DFT results

GLLB-SC run on zinc-blende GaN in F-43m, -3% [111] uniaxial strain finished: calculated Eg = 2.87 eV; vs measured: unstrained GaN (F-43m): band gap 3.28 eV
MACE-MPA-0 (machine-learned potential) run on hexagonal LaCuIn in P63/mmc finished: single-crystal elastic constant C44 = 30.00 GPa, Poisson's ratio (Hill) = 0.271, polycrystalline longitudinal sound velocity = 3.449 km/s, polycrystalline transverse sound velocity = 1.934 km/s, Debye temperature from elastic constants = 220.5 K
PBEsol run on tetragonal SrTaNO2 in P4mm finished: mean atomic volume = 13.2 Å³/atom
HISS+SOC run on orthorhombic Ti2WMoS2Se6 in Pmm2, under biaxial strain of +1% in the (010) plane finished: D(E) averaged from about 0.4 eV below to about 0.4 eV above EF = 0.234 states/eV per atom
optPBE-vdW run on orthorhombic AlB2N3 in Imm2, -1.5% [010] uniaxial strain finished: strain-induced change in total energy = 3.104 meV atom⁻¹, tension-positive uniaxial stress = -8.826 GPa
PET-MAD-S 1.6 (machine-learned potential) run on tetragonal TiRu4 in I4/m finished: single-crystal elastic constant C44 = 141.3 GPa, Poisson's ratio (Hill) = 0.315, polycrystalline longitudinal sound velocity = 5.884 km/s, polycrystalline transverse sound velocity = 3.059 km/s, Debye temperature from elastic constants = 422.9 K
PET-MAD-S 1.6 (machine-learned potential) run on tetragonal HfMoSn in I4/mmm, in the HfNbSn lattice finished: lowest optical-branch frequency at the BZ center (negative for an imaginary mode) = -118.2 cm^-1
MACE-MPA-0+D3(BJ) (machine-learned potential) run on InGa7Se6S2 in P3m1, -2% uniaxial strain along [11-20] (remark: without LO-TO splitting) finished: highest phonon wavenumber at q = 0 (without LO–TO splitting) = 313 cm^-1
PBEsol run on β-HgS in F-43m, +2.4% shear deformation between [110] and [001] (remark: without LO-TO splitting) finished: highest phonon wavenumber at q = 0 (without LO–TO splitting) = 172 cm^-1; vs measured: HgS (F-43m): highest zone-centre phonon 177 cm⁻¹ (film, optical spectra)
HSE06 run on trigonal MgLaNi2Zn2 in P-3m1 finished: D(E) averaged from about 0.2 eV below to about 0.2 eV above EF = 0.330 states/eV per atom
HSE06 run on FrLi3S2 in P-3m1 finished: calculated Eg = 3.50 eV
HSE06 run on orthorhombic Cu3Au3Ga2 in Fmmm (remark: doubtful: it relaxed to a cell whose proportions differ from the given one's by over 8%) finished: E_form = -0.12 eV/atom
SevenNet-l3i5 (machine-learned potential) run on monoclinic Fe3RuPt8 in C2/m (remark: not the ground state; doubtful: it relaxed to a cell whose proportions differ from the given one's by over 8%) finished: E_form = -0.06 eV/atom
r2SCAN run on monoclinic Sr2HfZrO6 in Pm finished: mean atomic volume = 18.6 Å³/atom
MVS run on tetragonal NaAg4Cl5 in I4/mmm finished: hole conductivity effective mass (directional harmonic mean) = 0.876 m_0
M11 run on orthorhombic BaCaCdSb2 in Cmc21 finished: calculated Eg = 5.35 eV